With PBEsol, we obtain for Li2HPO4 (space group #31) (compare: mixture) a PBEsol equilibrium volume of 9.86 Å3/atom and an E_form at the PBEsol level of -2.155 eV atom⁻¹.
With PBEsol, we obtain for FeNi2P2 (space group #115) (compare: mixture) a PBEsol equilibrium volume of 11.54 Å3/atom and an E_form at the PBEsol level of -0.544 eV atom⁻¹.
Calculations on Cu4Zn3Ga (space group #229) (compare: elements) with PBEsol yield a PBEsol equilibrium volume of 12.43 Å3/atom and an E_form at the PBEsol level of -0.106 eV atom⁻¹.
Calculations on KCu2Se2 (space group #139) (compare: unasked) with PBEsol yield a PBEsol equilibrium volume of 20.66 Å3/atom and an E_form at the PBEsol level of -0.530 eV atom⁻¹. In the lab, KCu2Se2 (Fmmm) shows a volume of 21.91 Å³/atom (diffraction).
Calculations on TiNiB (space group #63) (compare: mixture) with PBEsol yield a PBEsol equilibrium volume of 10.24 Å3/atom and an E_form at the PBEsol level of -0.732 eV atom⁻¹.
Calculations on Cs2SnGeBr6 (space group #11) (compare: mixture) with PBEsol yield a PBEsol equilibrium volume of 36.68 Å3/atom and an E_form at the PBEsol level of -1.151 eV atom⁻¹.
Calculations on Ho2CrO6 (space group C2/c) (compare: mixture) with PBEsol (remark: 4f levels left out) yield a PBEsol equilibrium volume of 11.82 Å3/atom and an E_form at the PBEsol level of -2.878 eV atom⁻¹.
Calculations on Zr5Sb4 (space group #193) (compare: mixture) with PBEsol yield a PBEsol equilibrium volume of 21.52 Å3/atom and an E_form at the PBEsol level of -0.772 eV atom⁻¹.
Calculations on RbZrCl5 (space group C2/m) (compare: mixture) with PBEsol yield a PBEsol equilibrium volume of 28.62 Å3/atom and an E_form at the PBEsol level of -1.928 eV atom⁻¹.
With PBEsol, we obtain for Li6PbSi (space group P4/mmm) (compare: mixture) a PBEsol equilibrium volume of 16.06 Å3/atom and an E_form at the PBEsol level of -0.282 eV atom⁻¹.